Q: What does PET-OMat-S (machine-learned potential) give for Sc2FeIn (P4/mmm) (remark: without LO-TO splitting)?
A: The highest zone-center phonon is 301 cm-1.

Task: estimate the r2SCAN-L result for SrMn3O4 (Cmmm).
Answer: theoretical band gap 0.00 eV

Task: estimate the HSE12 result for NbRuCo (P6_3/mmc).
Answer: bulk modulus 286 GPa

Task: estimate the HSEsol result for Mn5FePt2Ni8 (P-1).
Answer: magnetic moment 1.85 μB/atom

Q: What does sX-LDA give for zinc orthosilicate (Zn2SiO4) (I-42d)?
A: The theoretical smallest direct gap is 4.642 eV.
When Zn2SiO4 (willemite, R-3) is measured, the band gap is 5.4 eV.

Task: estimate the rSCAN result for stishovite (SiO2) (P42/mnm).
Answer: theoretical smallest direct gap 6.028 eV
As measured, it has an optical gap of 8.75 eV (single crystal, 290 K, optical absorption threshold).

Q: What does PBEsol give for Ti2SiN (R-3m) (on the lattice of Ti2GeN)?
A: The theoretical band gap is 0.00 eV.

Q: What does PBEsol+D3 give for In3Ga5Se5S3 (P3m1)?
A: The theoretical band gap is 0.87 eV.

Q: What does PBEsol give for CrCu5 (Cmmm)?
A: The density is 8.639 g/cm³, the mean distance to the nearest neighbour is 2.527 Å, the lattice constant a is 3.667 Å, the lattice constant b is 10.76 Å, the lattice constant c is 3.603 Å and the mean distance from the Cu site to its 12 nearest neighbours is 2.557 Å.

Task: estimate the MACE-MPA-0 (machine-learned potential) result for Mg2AsBiO6 (R3) (on the lattice of Mg2ScBiO6).
Answer: bulk modulus 121 GPa

Q: What does PET-OMat-S (machine-learned potential) give for FeBi2F8 (C2/m) (remark: without LO-TO splitting)?
A: The highest zone-center phonon is 507 cm-1.

Q: What does PBEsol give for HfTiP (P-62m)?
A: The formation energy is -1.19 eV/atom.

Task: estimate the MS2 result for Nb2TaW6 (C2/m).
Answer: density of states within about 0.2 eV of the Fermi level 0.414 states/eV per atom

Task: estimate the B1WC result for LaAgTiO4 (P4/nmm).
Answer: theoretical band gap 2.82 eV

Task: estimate the PBEsol result for SrCaCr2O8 (I-4m2).
Answer: formation energy -2.43 eV/atom

Q: What does r2SCAN give for RuNi2Cu5 (C2/m)?
A: The magnetic moment is 0.34 μB/atom.